When MgY2 (R32) is calculated with DFT-PBE, the electronic density of states near the Fermi level (within about 0.4 eV) is 1.342 states/eV per atom.
We ran GFN1-xTB (tight binding) on Si2SnGe (P21/m) and found that its SiSn–SiGe mixing energy (R$\bar{3}$m endmembers as reference) is -129.9 meV atom⁻¹.
We ran DFT-PBE on the (100) SnSi$_2$ surface (C2/m, No. 12) (12.3 Å film, hydrogen-capped) and found that its CBM depth below vacuum is 3.9 eV.
We ran DFT-PBE on Li on the Pb site (site 2 of 2) in Pb$_4$SnS$_5$ (Immm, No. 71) (25% Li) and found that its theoretical largest energy gap near the Fermi level is 0.233 eV and its theoretical gap between the highest occupied and lowest unoccupied levels is 0.000 eV. In experiments on undoped Pb0.8Sn0.2S (alloy, Pnma), the band gap is 1.22 eV (295 K, diffuse reflectance).
We ran rev-vdW-DF2 on Si$_3$CGe$_2$ (I$\bar{4}$m2, No. 119) and found that its theoretical band gap E$_g$ is 0.0 eV.
We ran PET-OMat-S (machine-learned potential) on the (100) RuCuAl$_4$ surface (I422, No. 97) (5.9 Å film) and found that its specific surface energy is 1.6 J m⁻².
We ran DFT-PBEsol on Ge on the P site (next to 1 Al and 3 In) in CuPt-type InAlP$_2$ (under -2.4% of biaxial strain in the (0001) plane ({111} on the underlying cubic axes), 25% Ge) and found that its cell parameter a is 3.913 angstrom, its c is 20.70 angstrom, its mean distance between the dopant and its 4 nearest neighbours is 2.598 angstrom and its lattice volume change on a per-atom basis is 3.759 %.
When Al$_2$Ga$_2$PAs$_2$Sb (P2, No. 3) is calculated with DFT-r2SCAN, the hole effective mass (harmonic mean over directions) is 0.187 m₀, the G$_{VRH}$ is 43.70 GPa, the Young's modulus (Voigt–Reuss–Hill average) is 108.8 GPa, the max. Γ phonon freq. (computed cell) is 391.6 1/cm, the Ga$_4$PAs$_2$Sb–Al$_4$PAs$_2$Sb mixing energy (P$\bar{4}$2m endmembers as reference) is 3.627 meV atom⁻¹ and the polycrystalline Poisson's ratio ν (Hill average) is 0.244.
When N on the O site in anti-CdCl2-type Cs$_2$O (25% N) is calculated with DFT-PBEsol, the cell parameter a is 4.184 angstrom and the mean distance between the dopant and its 6 nearest neighbours is 2.910 angstrom.
We ran DFT-PBEsol on S on the N site (site 1 of 4) in alpha-Si$_3$N$_4$ (P31c, No. 159) (1 in 16) (remark: doubtful: the moment doesn't fit the electron count, so bands are partly filled on this k-mesh) and found that its net spin magnetic moment per cell is 0.834 μ_B and its maximum local spin moment is 0.090 μ_B.
We ran SevenNet-0 (machine-learned potential) on MgV2O6 (C2/m) and found that its V/N is 14 Å^3/atom. In experiments on it, the volume is 11.28 Å³/atom (diffraction).
We ran PBE+D4 on the (110) NaC surface (I4$_1$/acd, No. 142) (9.6 Å film) and found that its ionization energy is 4.9 eV.
When a neutral vacant Si site in TaTiSi$_2$ (R$\bar{3}$m, No. 166) (28-atom cell, from the pure elements) is calculated with DFT-PBE (remark: doubtful: it includes the strain energy of another functional's geometry), the ΔE$_f$ is 1.3 eV.
When a neutral vacant Te site (next to 1 Bi and 2 Sc) in a sheet of BiScSeTe$_2$ (20-atom cell, from the pure elements) is calculated with DFT-PBEsol, the ΔE$_f$ is 2.0 eV.
When Hf$_3$VN$_4$ (Cmmm, No. 65) is calculated with DFT-PBEsol, the cell parameter a is 6.215 angstrom, the lattice constant b is 8.840 angstrom and the c is 3.147 angstrom.
When As on the Se site in TiSnS$_3$Se (P3m1, No. 156) (1 in 4) is calculated with DFT (LDA) (remark: doubtful: it includes the strain energy of another functional's geometry), the substitution energy E$_{sub}$ is 1.5 eV.
We ran DFT-PBE on ZnNiCr4Se8 (F-43m) (remark: doubtful) and found that its V/N is 20 Å^3/atom.
We ran DFT-PBE on Na on the Ag site in anti-CdI2-type Ag$_2$F (25% Na) and found that its electronic density of states near the Fermi level (within about 0.4 eV) is 0.123 states/eV per atom.
When a sheet of Zr3TiSe8 (Pmm2) (1 layer) is calculated with PBE+D3(BJ) (remark: doubtful), the ionization energy is 5.7 eV.
When a film with its surfaces parallel to the (010) planes of CoTe$_2$ (about 9 Å thick, with S for the outermost Te) is calculated with DFT-PBEsol, the electronic density of states near the Fermi level (within about 0.2 eV) is 0.824 states/eV per atom.
When GePb$_3$C$_3$Sn (P3m1, No. 156) is calculated with r2SCAN+rVV10, the electronic density of states near the Fermi level (within about 0.2 eV) is 0.144 states/eV per atom.
We ran MACE-MPA-0+D3(BJ) (machine-learned potential) on ZrSiO$_4$ (P2, No. 3) and found that its V/N is 17 Å^3/atom. Experiment gives ZrSiO4 (I41/amd) a volume of 10.86 Å³/atom (diffraction).
We ran DFT-PBE on a neutral Ta-on-Mo antisite in MoTaS$_2$Se$_2$ (P$\bar{6}$m2, No. 187) (24-atom cell, from the pure elements) (remark: doubtful: it includes the strain energy of another functional's geometry) and found that its ΔE$_f$ is -0.2 eV.
When an isolated sheet of BiSb$_3$Se$_2$Te$_4$ (Pm, No. 6) (1 layer) is calculated with PBE+D3(BJ), the formation energy is -0.1 eV/atom.
When the (101) C16 Zr$_2$Rh surface (10.5 Å film) is calculated with PET-MAD-S 1.6 (machine-learned potential), the specific surface energy is 1.9 J m⁻².
We ran DFT-r2SCAN on CsRb$_3$Na$_2$O$_6$ (Pmm2, No. 25) and found that its Na–neighbour distance averaged over the 6 closest atoms is 2.597 angstrom.
When Bi on the Pb site in altaite (PbTe) (1 in 16) is calculated with DFT-PBEsol, the cell parameter a is 6.441 angstrom, the mean distance between the dopant and its 6 nearest neighbours is 3.172 angstrom and the lattice volume change on a per-atom basis is -0.182 %.
When the (11$\bar{2}$0) In$_3$P$_2$As surface (P3m1, No. 156) (6.3 Å film) is calculated with DFT-HSE06, the theoretical band gap E$_g$ is 1.1 eV.
We ran DFT-PBEsol on Al on the Si site in H$_2$ZnSiO$_4$ (Pm, No. 6) (1 in 4) (remark: doubtful: the moment doesn't fit the electron count, so bands are partly filled on this k-mesh) and found that its theoretical largest energy gap near the Fermi level is 3.571 eV and its theoretical gap between the highest occupied and lowest unoccupied levels is 0.000 eV.
When an isolated sheet of 1T-VTe$_2$ (P$\bar{3}$m1, No. 164) (1 layer) is calculated with DFT-PBE, the electronic density of states near the Fermi level (within about 0.2 eV) is 0.613 states/eV per atom, the spin polarization near the Fermi level is -16.79 % and the maximum local spin moment is 0.716 μ_B.
When Si2CGe (I-42d) is calculated with DFT-r2SCAN, the V/N is 15 Å^3/atom.
When SnGeSeS (Pm, No. 6) is calculated with rVV10, the formation energy is -0.4 eV/atom.